DFT results

monoclinic FePSe [P21/c] was studied in r2SCAN meta-GGA, where its atomic volume equals 14.4 Å³ per atom.
tetragonal Ba2HfS4 [I4/mmm] was studied in r2SCAN+rVV10, where its atomic volume equals 27.3 Å³ per atom.
Within r2SCAN meta-GGA, cubic Ti3WN4 [I-43m] is found to have an atomic volume of 9.7 Å³ per atom.
Within r2SCAN+rVV10, orthorhombic AgBeAuO4 [Cmme] is found to have an atomic volume of 11.9 Å³ per atom.
chalcopyrite magnesium germanium phosphide was studied in r2SCAN meta-GGA, where its atomic volume equals 22.0 Å³ per atom.
triclinic CaTi4Sn3O12 [P-1] was studied in DFT (PBEsol), where its atomic volume equals 14.2 Å³ per atom.
Within r2SCAN meta-GGA, Heusler LiNi2Ge is found to have an atomic volume of 11.1 Å³ per atom.
cubic WMnFeAl [F-43m] was studied in r2SCAN meta-GGA, where its atomic volume equals 12.3 Å³ per atom.
Heusler Ru2HfSn was studied in r2SCANh, where its atomic volume equals 16.3 Å³ per atom.
Within r2SCAN+rVV10, monoclinic Bi7MoO8(NO3)8 [Cm] is found to have an atomic volume of 12.6 Å³ per atom.
Within r2SCAN meta-GGA, Mg2CrVN4 [P2/m] is found to have an atomic volume of 9.2 Å³ per atom.
Within r2SCAN meta-GGA, tetragonal niobium pentoxide [I4/m] is found to have an atomic volume of 16.1 Å³ per atom. When Nb2O5 (C2/c) is measured, the volume is 11.91 Å³/atom (diffraction).
orthorhombic ordered AlAs0.5P0.5 [Pna21] was studied in r2SCAN+rVV10, where its atomic volume equals 21.6 Å³ per atom.
Within r2SCAN meta-GGA, tetragonal Ba3Pb2O7 [P42/mnm] is found to have an atomic volume of 16.9 Å³ per atom.
Within r2SCAN meta-GGA, Hf13Mo3N16 [Cmmm] is found to have an atomic volume of 12.7 Å³ per atom.
KBaSnNbO6 [P4/nmm] was studied in r2SCAN meta-GGA, where its atomic volume equals 13.5 Å³ per atom.